First-principles data

According to r²SCAN, Sr₂Rh₃Sn (space group R3̄m) has a ρλ product along [001] of 12.60 10⁻¹⁶ Ω m².
At the r²SCAN level, HfZr₃C (space group Pm3̄m) shows a theoretical VBM–CBM gap of 0.00 eV.
According to HSE06+D3(BJ), KSnFI₂ (space group P2₁/m) ((001) in-plane biaxial strain of +3%) (remark: without LO-TO splitting) has a maximum zone-center phonon frequency (no LO-TO splitting) of 412 cm⁻¹.
At the HSE level, NbSiSb (space group P4/nmm) (remark: doubtful: it includes the strain energy of another functional's geometry) shows an enthalpy of formation of -0.54 eV per atom.
According to HSE, V₂In (space group I4/mmm) ([001] axis strained uniaxially by +3%) has an average volume per atom of 16.0 A^3/atom.
When BiSeI (Pnma) is measured, the volume is 32.34 Å³/atom (293 K, diffraction). At the r²SCAN+D3(BJ) level, BiSeI (space group Cmc2₁) shows an average volume per atom of 34.8 A^3/atom.
At the DFT-LDA level, CrB3 (space group R-3m) shows an average volume per atom of 7.6 A^3/atom.
According to r²SCAN+D3(BJ), GaSeF (space group C2/m) (remark: without LO-TO splitting) has a maximum zone-center phonon frequency (no LO-TO splitting) of 545 cm⁻¹.
At the PET-MAD-S 1.6 (machine-learned potential) level, CaScTaAu₂ (space group I4̄m2) shows a second-order elastic constant C44 of 29.20 GPa, a VRH Poisson's ratio of 0.375, an aggregate compressional wave velocity VP of 3.570 km/s, a polycrystalline shear wave velocity of 1.595 km/s and a Debye temperature from elastic wave velocities of 189.0 K.
At the GGA-PBEsol level, Y₃AlIn₂O₉ (space group Cc) shows a VRH shear modulus G of 70.04 GPa, a VRH-averaged elastic modulus E of 183.5 GPa, a highest zone-center phonon frequency of the computed cell of 669.1 cm⁻¹, an energy of mixing ΔE_mix (reference states: YInO₃ and YAlO₃, both in space group P63cm) of -6.388 meV/atom, a VRH Poisson's ratio of 0.310 and an aggregate compressional wave velocity VP of 6.697 km/s.
According to r²SCAN, ZrPdCu₄ (space group F4̄3m) has a lowest zone-centre optic mode frequency (negative when imaginary) of 112.2 cm⁻¹.
According to SG4, TaW2 (space group Cmcm) has an average volume per atom of 16.3 A^3/atom.
At the PBEsol+D3(BJ) level, Zn₈SeTe₇ (space group P4̄m2) shows an enthalpy of formation of -0.34 eV per atom.
According to HSE, HfTaN (space group Cmmm) has a lowest zone-centre optic mode frequency (negative when imaginary) of -28.39 cm⁻¹.
At the MACE-MPA-0+D3(BJ) (machine-learned potential) level, GeSe2O6 (space group P21/c) (+1% biaxial strain in the (100) plane, other dimensions held) (remark: doubtful: it relaxed to a cell whose proportions differ from the given one's by over 8%) shows a strain-induced change in total energy of 0.746 meV/atom and an average in-plane stress (tensile positive) of 0.835 GPa.
According to r²SCAN, NbWVC₃ (space group Amm2) has an enthalpy of formation of -0.18 eV per atom.
At the DFT-LDA level, ZrSSe (space group P21/m) shows an average volume per atom of 22.3 A^3/atom.
At the r²SCAN level, PbZnCd₂Se₂Te₂ (space group Cm) shows a conduction-band effective mass of 0.23 m_0.
According to HISS, NiAuAgIn₂ (space group P3m1) has a DOS near EF (about ±0.2 eV) of 0.343 states/eV per atom.
According to HSE, PdPbF₆ (space group R3̄m) has a conduction-band effective mass of 0.68 m_0.
According to GGA-PBEsol, Cr₆PdPtN₂ (space group Fm3̄m) has an enthalpy of formation of -0.34 eV per atom.
According to r²SCAN, Na₂HgSe₂ (space group I4/mmm) ((001) in-plane biaxial strain of -0.8%) has a lattice parameter a of 4.209 angstrom, a c of 16.39 angstrom, a crystallographic density Dx of 4.626 g/cm^3, an average distance from each atom to its closest neighbor of 2.655 angstrom, a d_min(Na–first shell) of 2.990 angstrom and a maximum distance from Na to its first-shell neighbors of 3.044 angstrom.
According to DFT-LDA, LaCuSi₃ (space group Fmm2) has a DOS near EF (about ±0.4 eV) of 0.397 states/eV per atom.
At the HSE level, In2Ga2As3Sb (space group P3m1) (at 1.5 GPa) shows a theoretical VBM–CBM gap of 0.00 eV.